- CdZnInOF5 (space group Pca21, #29): HSE06 theoretical electronic band gap 3.09 eV
- Be6MnC2N2 (space group #166): r2SCAN largest site-resolved magnetic moment 4.09 Bohr magnetons, magnetization 0.00 T, min(E<sub>non</sub>-FM) − E<sub>FM</sub> -123 meV per magnetic atom
- triclinic PtRb<sub>6</sub>Ge<sub>2</sub>O<sub>2</sub>S<sub>6</sub> (space group P-1): the Bethe-Salpeter equation (on r²SCAN's bands) BSE binding energy of the lowest singlet exciton 1.405 eV, singlet–triplet energy gap ΔE<sub>ST</sub> 394.6 meV, splitting between the lowest singlet and the first non-dark singlet 1045 meV
- MgMnTi3O8 (space group Pmn21): r²SCAN+U mass density 3.85 g/cc
- cubic BiRbO<sub>3</sub> (space group Pm-3m), element: O: r2SCAN average screening-induced shift of the oxygen 1s level 0.15 eV
- monoclinic Sb<sub>2</sub>S<sub>5</sub> (space group P2<sub>1</sub>/c): r²SCAN+rVV10 magnetic moment per atom 0.00 μ_B/atom
- tetragonal Ti<sub>2</sub>MgO<sub>4</sub> (space group P4<sub>1</sub>): r²SCAN+U modulus of rigidity 65 GPa, elastic modulus 173 GPa
- Na2Cd3SnO6 (space group Fddd), temperature: 300: r2SCAN max. principal κ<sub>L</sub> (300 K, BTE, r2SCAN) 3.33 W m-1 K-1, directionally averaged lattice thermal conductivity κ<sub>l</sub> at 300 K for a monoisotopic composition (Peierls–Boltzmann equation, r2SCAN) 2.74 W m-1 K-1, Γ<sub>4ph</sub>/Γ<sub>total</sub> of heat-carrying phonons at 300 K (r2SCAN, BTE) 14.0 %, r2SCAN BTE mean free path Λ<sub>50</sub> at 50% thermal conductivity accumulation at 300 K 30.3 nm, κ<sub>lat</sub> along the a axis at 300 K from the phonon Boltzmann equation in r2SCAN 2.63 W m-1 K-1, b-axis κ<sub>l</sub> at T = 300 K obtained by solving the BTE with the r²SCAN functional 3.33 W m-1 K-1
- trigonal V<sub>2</sub>B<sub>3</sub>N<sub>2</sub>F<sub>7</sub> (space group P312): r²SCAN+U+rVV10 mean atomic volume 12.9 A^3/atom
- HgGeS (space group P21/m): HSE06 theoretical smallest valence-to-conduction band separation at the same k-point 1.57 eV
- orthorhombic Al<sub>2</sub>Ba<sub>3</sub>Sb<sub>4</sub> (space group Fdd2): r2SCAN ΔH<sub>f</sub> -0.80 eV per atom
- MnFeSi2 (space group P21), (10-1) surface: r2SCAN specific surface energy 1.93 J/m2
- trigonal Cs<sub>2</sub>ScH<sub>2</sub>P<sub>2</sub>O<sub>6</sub>Cl (space group P-3): r2SCAN magnetic moment per atom 0.00 μ_B/atom
- tetragonal ZnCu<sub>2</sub>Ni (space group P4/mmm): r2SCAN ΔH<sub>f</sub> -0.12 eV per atom
- monoclinic Mo<sub>2</sub>Hf<sub>2</sub>KRbCs<sub>2</sub>N<sub>8</sub> (space group P2<sub>1</sub>): HSE06 theoretical electronic band gap 2.85 eV
- TlHf<sub>2</sub>C MAX phase: PBEsol electrical resistivity of a square nanowire 8 nm wide at 300 K (with SOC) 19.5 μΩ·cm
- Ga2OCl4 (space group P-1): r²SCAN+rVV10 compression modulus 13 GPa
- monoclinic Nb<sub>2</sub>TiCoO<sub>8</sub> (space group C2): HSE06, on the structure from r²SCAN+U, of the electrons alone, at long wavelengths refractive index 2.337, birefringence Δn 0.340
- tetragonal LuB<sub>2</sub>C<sub>2</sub> (space group P4/mbm): r2SCAN mean atomic volume 9.7 A^3/atom [expt.: volume = 9.76 Å³/atom (diffraction)]
- AlGeO3 (space group P-31m): HSE06 theoretical smallest valence-to-conduction band separation at the same k-point 5.04 eV, mass density 4.21 g/cc, E<sub>compound</sub> − E<sub>competing</sub> phases 6 meV/atom
- NaCaI3 (space group R-3): G0W0 from r²SCAN (with r²SCAN's spin-orbit coupling added) theoretical min. direct gap (G0W0, incl. SOC) 5.91 eV, theoretical energy of the minimum direct gap above E<sub>g</sub> in G₀W₀ with SO coupling 0.00 eV
- orthorhombic ZnAs (space group Pbca), temperature: 300, bands: hse06, carriers: electrons, doping: 19: strained cells' stresses (r²SCAN) longitudinal elastic constant c<sub>l</sub> (input to AMSET) 132 GPa
- tetragonal AlMgBiS<sub>4</sub> (space group P4/nnc): HSE06, on the structure from r²SCAN, of the electrons alone, at long wavelengths refractive index from the HSE06 hybrid functional 2.591, birefringence Δn calculated with HSE06 0.352
- orthorhombic NbFeO<sub>4</sub>(100) slab (space group Pbcn): r²SCAN+U specific surface energy 0.72 J/m2
- trigonal Ga<sub>2</sub>Mn<sub>6</sub>VNa<sub>3</sub>As<sub>8</sub> (space group P-3m1), double counting: fixed, bands: r2scan, kelvin: 600: r²SCAN+DMFT at 600 K with a fixed double counting relative change in resistivity for a tenfold reduction in the assumed scattering rate 6 %, DMFT-calculated S²/ρ in the PM phase at 600 K 0.4 μW/(cm K²), paramagnetic DMFT electronic thermal conductivity at 600 K 2.1 W m-1 K-1
- orthorhombic Be<sub>8</sub>GeSi<sub>2</sub>As<sub>2</sub>Se<sub>7</sub> (space group Pmm2): HSE06 theoretical electronic band gap 1.66 eV
- orthorhombic Mo<sub>2</sub>O<sub>5</sub> (space group Cmm2): r²SCAN+U compression modulus 131 GPa
- orthorhombic Al<sub>4</sub>AgK<sub>3</sub>O<sub>8</sub> (space group P2<sub>1</sub>2<sub>1</sub>2<sub>1</sub>): r²SCAN+rVV10 ΔH<sub>f</sub> -2.66 eV per atom
- orthorhombic ThTe<sub>2</sub>O<sub>6</sub> (space group Pbcn): r²SCAN+rVV10 r2SCAN BTE mean free path Λ<sub>50</sub> at 50% thermal conductivity accumulation at 300 K 29.1 nm, directionally averaged lattice thermal conductivity κ<sub>l</sub> at 300 K for a monoisotopic composition (Peierls–Boltzmann equation, r2SCAN) 3.02 W m-1 K-1, Γ<sub>4ph</sub>/Γ<sub>total</sub> of heat-carrying phonons at 300 K (r2SCAN, BTE) 8.0 %, max. principal κ<sub>L</sub> (300 K, BTE, r2SCAN) 4.33 W m-1 K-1
- Ta9VO25 (space group I-4): r²SCAN+U electronic contribution to the dielectric constant 4.73, lowest zone-centre optical mode frequency 28 1/cm, highest Γ-point phonon frequency including LO–TO splitting 1030 1/cm, lowest polar phonon frequency 28 1/cm, static birefringence 1.55
- orthorhombic Zn<sub>5</sub>Cu<sub>5</sub>Li<sub>2</sub> (space group Pmm2): r2SCAN second-highest principal plasma energy divided by the highest 0.99, planar-surface α<sub>s</sub> 17 %, luminous transmittance in daylight (10 nm film) 52 %, plasmonic figure of merit −ε′/ε″ at 532 nm 2.23, power reflection coefficient at 532 nm 78 %, reflectivity difference ΔR between polarisations at λ = 532 nm 2 points
- rhombohedral As<sub>2</sub>Se<sub>2</sub>S (space group R-3m): HSE06+D3 mean atomic volume 20.8 A^3/atom